Computed values

Calculations on a neutral Sb vacancy (site 1 of 2) in In2PSb (P-3m1) (36-atom cell, from the pure elements) with PET-OMat-S (machine-learned potential) yield a ΔE_f of 0.09 eV. Calculations on a (001)-oriented surface of HfZr2Rh3 (Immm) (t_film = 14.9 Å) with r2SCAN+SOC yield an electronic density of states near the Fermi level (within about 0.2 eV) of 0.473 states/eV per atom. Calculations on a germanium-for-aluminum substitution (next to 6 Al, 2 Pt and 6 Ru) in Ru3PtAl4 (Pmmm) (substitution level 1/16) with PBEsol yield an electronic density of states near the Fermi level (within about 0.4 eV) of 0.479 states/eV per atom. With rev-vdW-DF2, we obtain for a (110)-oriented surface of Au5Zn2Al2 (C2/m) (t_film = 8.2 Å) (remark: doubtful: it includes the strain energy of another functional's geometry) a surface energy γ of 1.03 J/m². With HSE06, we obtain for a (001) film of NbGe (about 10 Å thick, with Mn for the outermost Nb) a net magnetic moment μ of 0.47 Bohr magnetons per atom. Calculations on a germanium-for-aluminum substitution in full-Heusler Co2FeAl (substitution level 1/8) with r2SCAN yield a cell spin magnetic moment of 41.03 Bohr magnetons and a maximum spin magnetic moment on a single atom of 2.977 Bohr magnetons. With WC, we obtain for a (010)-oriented surface of Ba4TeI4 (C2/m) (t_film = 7.3 Å) a work function φ of 1.51 eV. Calculations on a gallium-for-lead substitution in Pb2TaRuO6 (R-3) (substitution level 1/6) with r2SCAN yield an electronic density of states near the Fermi level (within about 0.4 eV) of 0.269 states/eV per atom, a spin polarization around the Fermi energy of -93.92 %, a cell spin magnetic moment of 4 Bohr magnetons and a maximum spin magnetic moment on a single atom of 0.896 Bohr magnetons. With PBEsol, we obtain for a neutral vacant germanium site (site 3 of 5) in ordered Si0.5Ge2.5N4 (Pm) (periodic cell with 28 atoms) a cell spin magnetic moment of 4 Bohr magnetons and a maximum spin magnetic moment on a single atom of 0.327 Bohr magnetons. Calculations on TaPt3 (Pmmn) with r2SCAN yield a cell length a of 4.584 angstrom, a unit-cell edge length b of 5.566 angstrom, a c of 4.888 angstrom, a density of 20.40 g/cm3, a mean nearest-neighbour distance of 2.776 angstrom and an average distance between Ta and its 12 nearest neighbours of 2.801 angstrom. Measurements on TaPt3 (Pmmn) find a = 4.56, b = 5.538, c = 4.874 Å (diffraction, on the paper's own axes). Calculations on an atomically thin sheet of Sn4GeS5Se5 (Cm) (1-layer-thick film) with rVV10 (remark: doubtful) yield an ionization potential (IP) of 6.43 eV. Calculations on a zirconium-for-hafnium substitution in Hf2TiTaN (P4/mmm) (substitution level 1/12) with optPBE-vdW yield an electronic density of states near the Fermi level (within about 0.4 eV) of 0.765 states/eV per atom. With PBEsol, we obtain for TaMo7W (Imm2) a volume of 15.6 A^3/atom. Calculations on MoPt2Ag (P4/mmm) with EAM (force field) yield a compression modulus of 156 GPa. Calculations on a (100)-oriented surface of MnNiP (P4/nmm) (t_film = 8.4 Å) with PBEsol+DMFT yield a largest screened d-shell local moment in the paramagnetic phase of 3.683 Bohr magnetons and a highest instantaneous on-site magnetic moment of the d electrons of 3.804 Bohr magnetons. With PBEsol, we obtain for Ag2CuAl2 (R3m) a volume of 15.3 A^3/atom. Calculations on a (100)-oriented surface of HfRhPtIn (I-4m2) (t_film = 8.4 Å) with HSEsol+SOC yield an electronic density of states near the Fermi level (within about 0.2 eV) of 0.479 states/eV per atom. With PBEsol, we obtain for a (110)-oriented surface of W4Cr5 (I4/mmm) (t_film = 12.6 Å) a work function φ of 4.91 eV. With GW (G0W0@r2SCAN), we obtain for a (100)-oriented surface of ordered Ga0.5Al0.5Sb (Pmn21) (t_film = 8.7 Å) a calculated band-gap energy of 2.01 eV. With PBEsol, we obtain for a nickel-for-aluminum substitution in beta-Mn-type Mo3Al2C (substitution level 1/8) an energy of substitution of -0.76 eV. Calculations on Ru2NiCu (P4/mmm) with r2SCAN yield a cell length a of 2.571 angstrom and a c of 7.490 angstrom. Calculations on an arsenic-for-palladium substitution in Pd3In7 (Im-3m) (substitution level 1/12) with optPBE-vdW (remark: doubtful: it includes the strain energy of another functional's geometry) yield an energy of substitution of 1.84 eV. Calculations on NaAsS2 (C2/c) with MACE-MPA-0 (machine-learned potential) yield a ΔH_f of -0.60 eV/atom. With r2SCAN+SOC, we obtain for a (110)-oriented surface of ScZrN2 (P4/mmm) (t_film = 11.3 Å) a work function φ of 2.00 eV. With PBEsol, we obtain for a (11-20)-oriented surface of Zn3Al (R-3m) (t_film = 8.4 Å) a work function φ of 4.30 eV. With HSE06, we obtain for a lithium-for-copper substitution in Hf4CuGaC2 (P-6m2) (substitution level 1/4) (remark: doubtful: it includes the strain energy of another functional's geometry) an energy of substitution of 0.61 eV. Calculations on Cd2SeTe (Pmc21) with LDA yield a calculated E_g^dir of 0.274 eV. Calculations on a (110)-oriented surface of Mn4Co3Ni (P4/mmm) (t_film = 8.0 Å) with HSE06 (remark: doubtful) yield a spin polarization around the Fermi energy of -0.42 %. With r2SCAN, we obtain for Hf3Zr2ScCoBi2 (Ama2) a volume of 21.6 A^3/atom. With r2SCAN, we obtain for a (0001)-oriented surface of Ag3Sn (P63/mmc) (t_film = 9.5 Å) an electronic density of states near the Fermi level (within about 0.2 eV) of 0.273 states/eV per atom. With vdW-DF, we obtain for CaLaInGa (F-43m) a calculated band-gap energy of 0.00 eV. With HSE06, we obtain for a (100)-oriented surface of TiCoGe (Pnma) (t_film = 9.2 Å) (remark: doubtful: it includes the strain energy of another functional's geometry) a surface energy γ of 2.12 J/m².